At the DFT-LDA level, ordered In$_{0.5}$Ga$_{0.5}$N in No. 156 (remark: without LO-TO splitting) shows a top zone-centre optical mode of 665 cm⁻¹.

According to PET-OMat-S (machine-learned potential), RhCu3 in R-3m (remark: without LO-TO splitting) has a top zone-centre optical mode of 251 cm⁻¹.

At the DFT (PBE) level, hexagonal perovskite CsMgCl$_3$ (remark: without LO-TO splitting) shows a top zone-centre optical mode of 362 cm⁻¹.

According to DFT-LDA, In2Ag3Ge2 in C2/m (remark: doubtful: it relaxed to a cell whose proportions differ from the given one's by over 8%; without LO-TO splitting) has a top zone-centre optical mode of 176 cm⁻¹.

At the PET-OMat-S (machine-learned potential) level, InBNP in No. 156 (at 12 GPa) (remark: without LO-TO splitting) shows a top zone-centre optical mode of 995 cm⁻¹.

At the SevenNet-l3i5 (machine-learned potential) level, LiHg$_3$O$_2$ in No. 166 (remark: without LO-TO splitting) shows a top zone-centre optical mode of 744 cm⁻¹.

At the PET-OMat-S (machine-learned potential) level, Cd4SSeTe2 in Pm (-3% biaxial strain in the (001) plane) (remark: without LO-TO splitting) shows a top zone-centre optical mode of 253 cm⁻¹.

At the GFN1-xTB (tight binding) level, WSSe in No. 160 (-0.75% biaxial strain in the (0001) plane) (remark: without LO-TO splitting) shows a top zone-centre optical mode of 422 cm⁻¹. In experiments on WSSe (Janus 2H-type monolayer, P3m1), the highest zone-centre phonon is 420 cm⁻¹ (monolayer, 298 K, Raman).

At the PET-MAD-S 1.6 (machine-learned potential) level, GeSi$_2$ in No. 164 (-2.4% uniaxial strain along [1-100]) (remark: without LO-TO splitting) shows a top zone-centre optical mode of 500 cm⁻¹.

According to DFT (PBE), B2 RbI (on the lattice of KI) (remark: without LO-TO splitting) has a top zone-centre optical mode of 72 cm⁻¹. When RbI (Fm-3m) is measured, the highest zone-centre phonon is 76 cm⁻¹ (film, far-infrared transmission).

According to CHGNet 0.3.0 (machine-learned potential), ordered Cs$_{0.25}$K$_{0.75}$Cl in No. 221 (-1.6% biaxial strain in the (001) plane) (remark: without LO-TO splitting) has a top zone-centre optical mode of 160 cm⁻¹.

According to DFT (PBEsol), CoNiSn$_4$ in No. 123 (remark: without LO-TO splitting) has a top zone-centre optical mode of 201 cm⁻¹.

At the DFT (PBE) level, BeZnS$_2$ in No. 156 (+3% biaxial strain in the (0001) plane, other dimensions held) (remark: without LO-TO splitting) shows a top zone-centre optical mode of 529 cm⁻¹.

According to MACE-MPA-0 (machine-learned potential), ZrSiTe in No. 129 (remark: without LO-TO splitting) has a top zone-centre optical mode of 271 cm⁻¹.

At the DFT (PBE) level, KLuS$_2$ in No. 166 (at 1 GPa) (remark: without LO-TO splitting) shows a top zone-centre optical mode of 280 cm⁻¹. Experiment gives KLuS2 (R-3m) at ambient pressure a highest zone-centre phonon of 287 cm⁻¹ (single crystal, 300 K, Raman).

According to rSCAN, ordered Si$_{0.5}$Ge$_{0.5}$ in No. 51 (remark: without LO-TO splitting) has a top zone-centre optical mode of 486 cm⁻¹. In the lab, Si0.5Ge0.5 (diamond-type random alloy, Fd-3m) shows a highest zone-centre phonon of 490 cm⁻¹ (film, 300 K, Raman scattering).